Simulation summary

When SiO2 (space group No. 181) (-2.4% equibiaxial strain in (0001), other strain components zero) is calculated with r2SCAN+rVV10, the theoretical minimum direct band gap is 6.407 eV. In the lab, unstrained SiO2 (P42/mnm) shows an optical gap of 8.75 eV (single crystal, 290 K, optical absorption threshold).

When NaInTe2 (space group I4/mcm) is calculated with DFT (PBEsol), the theoretical minimum direct band gap is 0.726 eV.

When Na3As (space group No. 225) is calculated with revPBE, the theoretical minimum direct band gap is 0.344 eV.

We ran HSE06 hybrid DFT on cubic SrZrO3 and found that its theoretical minimum direct band gap is 5.154 eV.

When In3B4P7 (space group Cm) (at 2 GPa) is calculated with r2SCANh (remark: doubtful), the theoretical minimum direct band gap is 0.835 eV.

When InGa2P3 (space group Imm2) (+2% biaxial strain in the (001) plane, other dimensions held) is calculated with GW (G0W0@PBE), the theoretical minimum direct band gap is 1.740 eV.

We ran GLLB-SC on Sr2SnTiO6 (space group Fm-3m) (at 5 GPa) and found that its theoretical minimum direct band gap is 5.743 eV.

We ran DFT (PBEsol) on La2TaSbO8 (space group No. 8) (under biaxial strain of -1% in the (010) plane) and found that its theoretical minimum direct band gap is 3.522 eV.

When zinc-blende AlP (+0.75% [110]/[001] shear strain) is calculated with PBE0, the theoretical minimum direct band gap is 5.077 eV. Experiment gives unstrained AlP (zincblende, F-43m) a smallest direct gap of 3.62 eV (300 K, excitonic gap, photoluminescence).

We ran r2SCAN meta-GGA on GaAl2BAs4 (space group No. 25) and found that its theoretical minimum direct band gap is 1.074 eV.

We ran LAK on CdZnTe2 (space group P3m1) (at 1.5 GPa) and found that its theoretical minimum direct band gap is 1.658 eV.

When MgCd2S3 (space group No. 186) (pressure: 6 GPa) is calculated with HSE06@PBE, the theoretical minimum direct band gap is 2.804 eV.